DFT results

We ran PET-OMat-S (machine-learned potential) on NbHf$_3$O$_8$ in Amm2 and found that its G$_H$ is 64.76 GPa, its Young's modulus E in the Hill approximation is 172.4 GPa, its Poisson's ratio (Hill) is 0.331, its longitudinal wave velocity of the polycrystalline aggregate is 5.223 km s⁻¹, its transverse acoustic velocity v$_T$ in polycrystalline form is 2.627 km s⁻¹ and its Θ$_D$ (elastic) is 392.6 K.
We ran SevenNet-l3i5 (machine-learned potential) on HfTaC2 in P4/mmm and found that its G$_H$ is 170.1 GPa, its Young's modulus E in the Hill approximation is 426.1 GPa, its single-crystal elastic constant C11 is 504.9 GPa, its single-crystal elastic constant C12 is 235.5 GPa, its single-crystal elastic constant C13 is 126.3 GPa and its single-crystal elastic constant C33 is 601.6 GPa. As measured, HfTaC2 (alloy, Fm-3m) has a Young's modulus of 523.8 GPa.
When GaTlAs$_2$ in P4/mmm is calculated with DFT (PBEsol), the G$_H$ is 23.44 GPa, the Young's modulus E in the Hill approximation is 62.35 GPa, the single-crystal elastic constant C11 is 94.97 GPa, the single-crystal elastic constant C12 is 53.09 GPa, the single-crystal elastic constant C13 is 48.27 GPa and the single-crystal elastic constant C33 is 70.27 GPa.
When Zn2HgSTe2 in P3m1 is calculated with DFT (PBE), the G$_H$ is 16.72 GPa, the Young's modulus E in the Hill approximation is 44.43 GPa, the single-crystal elastic constant C11 is 64.84 GPa, the single-crystal elastic constant C12 is 32.03 GPa, the single-crystal elastic constant C13 is 28.23 GPa and the single-crystal elastic constant C33 is 84.69 GPa.
We ran DFT (PBEsol) on germanium-I (at a pressure of 8 GPa) and found that its G$_H$ is 52.91 GPa, its Young's modulus E in the Hill approximation is 135.9 GPa, its single-crystal elastic constant C11 is 154.3 GPa, its single-crystal elastic constant C12 is 80.58 GPa and its single-crystal elastic constant C44 is 67.43 GPa. When Ge (Fd-3m) at ambient pressure is measured, the shear modulus is 53 GPa, the C11 is 128.35 GPa (single crystal, 298 K), the C12 is 49.23 GPa and the C44 is 67.1 GPa (single crystal, 298 K). When Ge (diamond, Fd-3m) at ambient pressure is measured, the Young's modulus is 137.1 GPa (single crystal, in the (111) plane).
We ran SevenNet-l3i5 (machine-learned potential) on lithium metatantalate in Cmcm and found that its G$_H$ is 15.05 GPa, its Young's modulus E in the Hill approximation is 41.84 GPa and its relative energy E$_{rel}$ (reference: R3c structure) is 144.6 meV per atom. Experimentally, LiTaO3 (R3c) has a Young's modulus of 200 GPa (approximate value). Experimentally, LiTaO3 (trigonal, R3c) has a shear modulus of 92.02 GPa (298 K, Hill average of single-crystal elastic constants).
When Sn$_3$Si$_5$ in P3m1 is calculated with GFN1-xTB (tight binding), the G$_H$ is 19.23 GPa, the Young's modulus E in the Hill approximation is 52.55 GPa, the single-crystal elastic constant C11 is 93.23 GPa, the single-crystal elastic constant C12 is 45.51 GPa, the single-crystal elastic constant C13 is 47.74 GPa and the single-crystal elastic constant C33 is 130.8 GPa.
We ran PET-OMAD-S (machine-learned potential) on Bi$_2$NbTa in Imm2 and found that its G$_H$ is 42.85 GPa, its Young's modulus E in the Hill approximation is 114.6 GPa, its Poisson's ratio (Hill) is 0.338, its longitudinal wave velocity of the polycrystalline aggregate is 3.693 km s⁻¹, its transverse acoustic velocity v$_T$ in polycrystalline form is 1.829 km s⁻¹ and its Θ$_D$ (elastic) is 216.7 K.
When tritin tetranitride in P31c is calculated with PET-OMAD-S (machine-learned potential), the G$_H$ is 45.56 GPa, the Young's modulus E in the Hill approximation is 122.2 GPa, the single-crystal elastic constant C11 is 185.9 GPa, the single-crystal elastic constant C12 is 98.44 GPa, the single-crystal elastic constant C13 is 96.45 GPa and the single-crystal elastic constant C33 is 200.7 GPa. Experiment gives Sn3N4 (γ, spinel, Fd-3m) a shear modulus of 64 GPa (nanoindentation).
When CaSi$_6$ in Cmcm is calculated with PET-OMat-S (machine-learned potential), the G$_H$ is 40.89 GPa, the Young's modulus E in the Hill approximation is 102.8 GPa, the Poisson's ratio (Hill) is 0.258, the longitudinal wave velocity of the polycrystalline aggregate is 6.876 km s⁻¹, the transverse acoustic velocity v$_T$ in polycrystalline form is 3.930 km s⁻¹ and the Θ$_D$ (elastic) is 489.9 K.
We ran rigid-ion Morse (force field) on Co$_5$MgO$_6$ in Cm and found that its G$_H$ is 33.05 GPa, its Young's modulus E in the Hill approximation is 90.64 GPa, its Poisson's ratio (Hill) is 0.371, its longitudinal wave velocity of the polycrystalline aggregate is 5.804 km s⁻¹, its transverse acoustic velocity v$_T$ in polycrystalline form is 2.627 km s⁻¹ and its Θ$_D$ (elastic) is 385.3 K.
We ran DFT (PBEsol) on SnSiO$_4$ in Cmmm and found that its G$_H$ is 128.5 GPa, its Young's modulus E in the Hill approximation is 327.7 GPa, its Poisson's ratio (Hill) is 0.275, its longitudinal wave velocity of the polycrystalline aggregate is 8.406 km s⁻¹ and its transverse acoustic velocity v$_T$ in polycrystalline form is 4.683 km s⁻¹.
We ran SevenNet-0 (machine-learned potential) on TaSi$_4$Ge$_5$ in I$\bar{4}$m2 and found that its G$_H$ is 16.26 GPa, its Young's modulus E in the Hill approximation is 46.01 GPa, its single-crystal elastic constant C11 is 112.2 GPa, its single-crystal elastic constant C12 is 66.94 GPa, its single-crystal elastic constant C13 is 81.92 GPa and its single-crystal elastic constant C33 is 133.2 GPa.
We ran MACE-MPA-0 (machine-learned potential) on CdZnGa4O8 in F-43m and found that its G$_H$ is 60.18 GPa, its Young's modulus E in the Hill approximation is 160.2 GPa, its single-crystal elastic constant C11 is 203.8 GPa, its single-crystal elastic constant C12 is 135.1 GPa, its single-crystal elastic constant C44 is 87.60 GPa and its Poisson's ratio (Hill) is 0.331.
We ran PET-MAD-S 1.6 (machine-learned potential) on TiW$_2$GeSi$_5$ in I4mm and found that its G$_H$ is 141.4 GPa, its Young's modulus E in the Hill approximation is 331.9 GPa, its single-crystal elastic constant C11 is 294.0 GPa, its single-crystal elastic constant C12 is 127.8 GPa, its single-crystal elastic constant C13 is 77.11 GPa and its single-crystal elastic constant C33 is 372.9 GPa.
When Sr2InPO6 in Fm-3m is calculated with SevenNet-0 (machine-learned potential), the G$_H$ is 90.67 GPa, the Young's modulus E in the Hill approximation is 227.8 GPa, the single-crystal elastic constant C11 is 265.6 GPa, the single-crystal elastic constant C12 is 101.1 GPa and the single-crystal elastic constant C44 is 96.75 GPa.
We ran SevenNet-0 (machine-learned potential) on PtIrNi2Si4 in Pm and found that its G$_H$ is 39.40 GPa and its Young's modulus E in the Hill approximation is 109.0 GPa.
We ran MACE-MPA-0 (machine-learned potential) on Na$_3$PS$_2$Se$_2$ in P2$_1$ and found that its G$_H$ is 6.56 GPa, its Young's modulus E in the Hill approximation is 17.77 GPa, its maximum phonon frequency at Γ (simulation cell) is 486.0 cm^-1 and its energy relative to the Fmm2 ordering is -5.609 meV per atom.
When SnInMgAu$_2$ in P$\bar{6}$m2 is calculated with MACE-MPA-0 (machine-learned potential), the G$_H$ is 16.16 GPa, the Young's modulus E in the Hill approximation is 44.49 GPa, the single-crystal elastic constant C11 is 74.18 GPa, the single-crystal elastic constant C12 is 51.25 GPa, the single-crystal elastic constant C13 is 47.92 GPa and the single-crystal elastic constant C33 is 104.0 GPa.
When Al$_2$PAs in Ima2 is calculated with PET-OMAD-S (machine-learned potential), the G$_H$ is 38.68 GPa, the Young's modulus E in the Hill approximation is 99.20 GPa, the maximum phonon frequency at Γ (simulation cell) is 409.8 cm^-1 and the energy relative to the R3m ordering is -0.911 meV per atom.
When Cd$_3$Pd$_3$Sb$_2$ in Pm is calculated with PET-OMat-S (machine-learned potential), the G$_H$ is 15.69 GPa and the Young's modulus E in the Hill approximation is 43.96 GPa.
We ran rVV10 on MoWSe$_4$ in P$\bar{6}$m2 and found that its G$_H$ is 32.35 GPa, its Young's modulus E in the Hill approximation is 79.99 GPa, its single-crystal elastic constant C11 is 168.6 GPa, its single-crystal elastic constant C12 is 39.52 GPa and its single-crystal elastic constant C13 is 14.09 GPa.
When GaInSb$_2$ in P3m1 is calculated with PET-OMAD-S (machine-learned potential), the G$_H$ is 22.15 GPa, the Young's modulus E in the Hill approximation is 56.89 GPa, the single-crystal elastic constant C11 is 76.43 GPa, the single-crystal elastic constant C12 is 28.05 GPa, the single-crystal elastic constant C13 is 25.19 GPa and the single-crystal elastic constant C33 is 85.49 GPa.
When cubic indium mononitride is calculated with DFT (PBE), the G$_H$ is 52.70 GPa, the Young's modulus E in the Hill approximation is 138.5 GPa, the E − E$_{WZ}$ is 9.69 meV per atom, the Poisson's ratio (Hill) is 0.314, the empirically estimated Vickers hardness is 7.958 GPa and the longitudinal wave velocity of the polycrystalline aggregate is 5.387 km s⁻¹. As measured, InN (P63mc) has a nanoindentation hardness of 8.8 GPa (295 K, nanoindentation on the basal faces).
We ran MACE-MPA-0 (machine-learned potential) on Al$_2$CoRh in P4/mmm and found that its G$_H$ is 108.0 GPa, its Young's modulus E in the Hill approximation is 273.8 GPa, its single-crystal elastic constant C11 is 322.9 GPa, its single-crystal elastic constant C12 is 131.7 GPa, its single-crystal elastic constant C13 is 137.5 GPa and its single-crystal elastic constant C33 is 305.8 GPa.
We ran DFT (PBE) on IrCo3Si4 in R3 and found that its G$_H$ is 96.62 GPa, its Young's modulus E in the Hill approximation is 253.7 GPa, its single-crystal elastic constant C11 is 348.1 GPa, its single-crystal elastic constant C12 is 159.9 GPa, its single-crystal elastic constant C13 is 156.3 GPa and its single-crystal elastic constant C33 is 391.7 GPa.
When lithium scandium tetrafluoride in R$\bar{3}$m is calculated with SevenNet-0 (machine-learned potential), the G$_H$ is 25.27 GPa, the Young's modulus E in the Hill approximation is 66.32 GPa, the single-crystal elastic constant C11 is 131.3 GPa, the single-crystal elastic constant C12 is 50.82 GPa, the single-crystal elastic constant C13 is 30.76 GPa and the single-crystal elastic constant C33 is 72.70 GPa.
We ran PET-OMat-S (machine-learned potential) on Pd$_2$CoFe$_2$Mn in P2/m and found that its G$_H$ is 56.60 GPa and its Young's modulus E in the Hill approximation is 151.7 GPa.
We ran SevenNet-0 (machine-learned potential) on Al$_4$In$_4$NP$_7$ in Cm and found that its G$_H$ is 28.22 GPa, its Young's modulus E in the Hill approximation is 74.77 GPa, its Poisson's ratio (Hill) is 0.325, its empirically estimated Vickers hardness is 4.261 GPa, its longitudinal wave velocity of the polycrystalline aggregate is 5.380 km s⁻¹ and its transverse acoustic velocity v$_T$ in polycrystalline form is 2.741 km s⁻¹.
We ran EAM (force field) on Co10Pt5Ni in Pm and found that its G$_H$ is 57.80 GPa and its Young's modulus E in the Hill approximation is 159.2 GPa.
When AlCdCuSc in F$\bar{4}$3m is calculated with PET-OMat-S (machine-learned potential), the G$_H$ is 33.69 GPa, the Young's modulus E in the Hill approximation is 88.62 GPa, the single-crystal elastic constant C11 is 99.61 GPa, the single-crystal elastic constant C12 is 70.03 GPa, the single-crystal elastic constant C44 is 57.90 GPa and the Poisson's ratio (Hill) is 0.315.
We ran GFN1-xTB (tight binding) on zinc-blende SiGe in F-43m and found that its G$_H$ is 39.19 GPa, its Young's modulus E in the Hill approximation is 100.4 GPa, its single-crystal elastic constant C11 is 114.5 GPa, its single-crystal elastic constant C12 is 57.31 GPa and its single-crystal elastic constant C44 is 48.42 GPa.